Calculated properties

[rSCAN] barium tin hafnium oxide (BaSnHf₂O₆) (P4/mmm), 2 GPa: theoretical energy band gap = 3.6 eV
[LDA+U] rutile SnO2 (P42/mnm): theoretical energy band gap = 0.3 eV; vs measured: band gap 3.6 eV (tetragonal)
[PBE+SOC] rock-salt RbBr (Fm3̄m): theoretical energy band gap = 4.1 eV; vs measured: band gap 7.2 eV (rock salt, mostly low-temperature values)
[GGA-PBEsol] ZrNbSi₂O₈ (I4̄): theoretical energy band gap = 0.0 eV
[GGA-PBE] magnesium gallium aluminum oxide (Mg₃GaAlO₆) (R3m), +1.5% uniaxial deformation along [0001]: theoretical energy band gap = 2.9 eV
[GGA-PBEsol] cubic SnCsI₃ (Pm3̄m), -2.4% (111) biaxial strain: theoretical energy band gap = 0.0 eV
[GGA-PBE] hexagonal WO3 (P6/mmm): theoretical energy band gap = 0.6 eV; vs measured: WO3 (P6/mmm): band gap 2.81 eV (nanostructure, UV-vis diffuse reflectance)
[GW (G0W0@PBE)] aluminum nitride (AlN): theoretical energy band gap = 6.1 eV; vs measured: band gap 6.2 eV (wurtzite, 300 K, direct)